Calculated properties

| Crystal | Symmetry | System | Functional | Remark | Atomic volume [Å^3/atom] | experiment |
|---|---|---|---|---|---|---|
| Pt3Se10Ti2 | P-3m1 | - | PBE+D3(BJ) | - | 20.6 | - |
| GeHfO4 | P-4m2 | - | DFT (r2SCAN) | - | 10.5 | GeHfO4 (I41/a): volume = 10.34 Å³/atom (diffraction) |
| As2Sb2Se3Te3 | Cm | - | PBE+D3(BJ) | - | 26.7 | - |
| cubic NZr | - | +3% uniaxial strain along [001] | PW91 | - | 12.4 | unstrained NZr (Fm-3m): volume = 11.99 Å³/atom (diffraction) |
| OOsSn | Pmn21 | -1.2% biaxial strain in the (001) plane | DFT (PBEsol) | - | 15.8 | - |
| CuS | F-43m | - | rev-vdW-DF2 | - | 17.4 | CuS (P63/mmc): volume = 16.82 Å³/atom (55 K, diffraction) |
| F6PbPt | R-3m | - | SevenNet-l3i5 (machine-learned potential) | - | 14.3 | - |
| Al2C2NbTi3 | P-6m2 | - | SevenNet-l3i5 (machine-learned potential) | - | 14.2 | - |
| WS3 | P-421m | - | DFT (LDA) | - | 28.0 | - |
| La3N3O4Ti2 | I-4m2 | +1% uniaxial strain along [110] | MACE-MPA-0 (machine-learned potential) | - | 13.5 | - |
| Li3SrScTe4 | P-43m | - | DFT (PBE) | - | 34.5 | - |
| F3In | R-3c | - | DFT (PBE) | - | 16.2 | volume = 15.19 Å³/atom (diffraction) |
| CoCuNi2 | R3m | +1.2% uniaxial strain along [11-20] | PET-OMat-S (machine-learned potential) | - | 11.1 | - |
| BIn2Sb3 | Imm2 | +1.2% uniaxial strain along [001] | DFT (PBEsol) | - | 28.2 | - |
| CoNiGeSi | Pmc21 | - | DFT (PBEsol) | - | 12.3 | - |
| GeO4Si | F-43m | at 5 GPa | rigid-ion Morse (force field) | - | 18.2 | - |
| CeIn3RhZn2 | P-4m2 | - | DFT (PBEsol) | - | 20.9 | - |
| tetragonal HfO3Sr | I4/mcm | -0.8% biaxial strain in the (001) plane | PET-MAD-S 1.6+D3(BJ) (machine-learned potential) | - | 13.4 | - |
| O3SnZn | R3c | +2% biaxial strain in the (0001) plane | PET-OMAD-S (machine-learned potential) | - | 11.5 | - |
| In | Im-3m | - | PW91 | - | 28.2 | In (I4/mmm): volume = 26.02 Å³/atom (diffraction) |
| ScHf2Nb | Pmm2 | - | DFT (PBE) | - | 21.6 | - |
| SrCaCu2Sb2 | P-3m1 | - | PET-OMat-S (machine-learned potential) | - | 24.9 | - |
| MoNb2O8W | C2/m | - | PET-OMat-S (machine-learned potential) | doubtful: it relaxed to a cell whose proportions differ from the given one's by over 8% | 12.4 | - |
| LaLuO3 | C2/m | - | MACE-MPA-0 (machine-learned potential) | - | 14.8 | - |